With r2SCAN, we obtain for the (01-18) surface of HfTi2TaC3N (space group R3m) (remark: on the second side of (01−18), N next to Hf, H to C) an energy of NH3's fragments side by side in r2SCAN of -0.95 eV. Calculations on Mo4N15Ti12 (space group Fmm2) with r2SCAN yield a calculated band gap of 0.0 eV. With r2SCAN, we obtain for AgNaO3Se2Si2 (space group P2) a volume of 21 Å³/atom. Calculations on Bi30GeIn32Te (space group P4mm) with r²SCAN+rVV10 yield a density of 8.67 g/cm³, an energy above competing phases of 26 meV/atom, a cohesive energy of 2.64 eV/atom and a states at Fermi level of 0.23 per eV per atom. With r2SCAN, we obtain for the (310) face of Ba2O5Sc2 (space group Cmmm) a surface energy of 0.9 J/m2. Calculations on CuMgPt2 (space group P4/mmm) with r2SCAN yield a bulk modulus of 173 GPa. Calculations on BiLi2TeY (space group P-3m1) with r²SCAN+D4 yield a volume of 26 Å³/atom. Calculations on IrY (space group Cmcm) with r2SCAN yield a volume of 22 Å³/atom. Experiment gives IrY (Pm-3m) a volume of 19.65 Å³/atom (diffraction). With r2SCAN, we obtain for GaLi2N4ScSr2 (space group P21) a formation energy of -1.0 eV/atom. With r2SCAN, we obtain for the (10-10) surface of Nd3YAl4O12 (space group R-3c) a surface energy of 1.7 J/m2. With r2SCAN, we obtain for Mg2NdP2 (space group P-3m1) an elongation of the equilibrium shape of 1, a flatness of the equilibrium shape of 1.1, a share of the equilibrium shape on its main form of face of 55 %, a mean surface energy of the equilibrium shape of 0.79 J/m², a formation energy of a 5 nm particle of -0.972 eV per atom and a sphericity of the equilibrium shape of 0.90. With r2SCAN, we obtain for CsRuIr3As4 (space group Pma2) a net magnetic moment of 0.0 μB/atom. With r2SCAN, we obtain for CHf5N4 (space group I4/m) a volume of 12 Å³/atom. With r2SCAN, we obtain for Hf3Rh4Si4 (space group Immm) a formation energy of -1.0 eV/atom. Calculations on Al3BiTe6 (space group P-31m) with r2SCAN yield an electronic permittivity by r2SCAN of 9.64. With r²SCAN with independent particles and HSE06's gap, at long wavelengths, we obtain for Sr2SbAs3O12 (space group P-31m) (gap: HSE06, wavelength: 589, thickness: 500) a long-wave refractive index by independent particles of 1.78 and a long-wave birefringence by independent particles of 0.044. With r2SCAN, we obtain for CaGd3N8Tb4 (space group R-3m) a bulk modulus of 152 GPa. Calculations on a H_{i} center in InSe3 (space group P1) with the study of a defect (r²SCAN+rVV10, against HSE06's band edges) yield a defect's formation energy in mid-gap, under the growth that favours it of 1.30 eV. Calculations on the (301) surface of Cs3HgInTeS3 (space group P21/c) with r2SCAN yield a surface energy of 0.2 J/m2. With HSE06+D3, we obtain for AsCs3Se4 (space group Pnma) a formation energy of -1.0 eV/atom. With r2SCAN, we obtain for Li3Mg29Y4 (space group P3m1) a formation energy of 0.0 eV/atom. With r2SCAN, we obtain for Mg4NbRh4Ti (space group Cmmm) a volume of 16 Å³/atom. Calculations on NdS2Tl (space group R-3m) with r²SCAN+rVV10 yield a density of 6.20 g/cm³ and an energy above competing phases of -9 meV/atom. Calculations on O4Y3 (space group R-3m) (treated as non-magnetic) with r²SCAN+rVV10 yield a density of 5.74 g/cm³, a cohesive energy of 7.06 eV/atom and a states at Fermi level of 0.242 per eV per atom. Calculations on TaO(PO4) (space group P4/n) with HSE06 yield a calculated band gap of 5.5 eV. With r2SCAN, we obtain for BNi6P2 (space group P-6) a net magnetic moment of 0.0 μB/atom. With PBEsol, we obtain for the (001) face of BaSnSr (space group Pnma) an ionization energy of 2.3 eV. With r²SCAN+rVV10, we obtain for Cs2Se3Te (space group P-3) a net magnetic moment of 0.0 μB/atom. With r2SCAN, we obtain for SbSi2TeZr2 (space group P4/nmm) a volume of 21 Å³/atom. Calculations on the (102) surface of MgZn3Te4 (space group I-42m) with RPBE (remark: relaxed again to a volume 9% larger than its try's) yield an adsorption energy of H by RPBE of 1.54 eV. Calculations on O2Sc5 (space group C2/c) with r2SCAN yield a shear modulus of 64 GPa and a Young's modulus of 160 GPa. With r²SCANh, we obtain for Ag47InS24 (space group Amm2) a density of 6.68 g/cm³.